Task: estimate the HSE result for rhombohedral Mg₂CdZnTe₄ (R3m, no. 160).
Answer: calculated band gap 0.00 eV

Task: estimate the HLE17 result for hexagonal CSi₃ (P-6m2, no. 187).
Answer: density of states within about 0.2 eV of the Fermi level 0.090 states/eV per atom

Task: estimate the r²SCAN result for tetragonal BaPdGe₃ (I4mm, no. 107) (-2% uniaxial deformation along [110]).
Answer: lattice constant a 4.556 Å, lattice constant c 10.43 Å, density 7.085 g/cm³, mean distance to the nearest neighbour 2.718 Å, shortest distance from Ge to its first shell of neighbours 2.537 Å and longest distance from Ge to its first shell of neighbours 2.718 Å
When unstrained BaPdGe3 (I4mm) is measured, a = 4.551 Å (single crystal, single-crystal X-ray diffraction).

Q: What does MACE-MPA-0+D3(BJ) (machine-learned potential) give for LiAgIn2SeS3 (P1)?
A: The energy of formation is -0.73 eV/atom.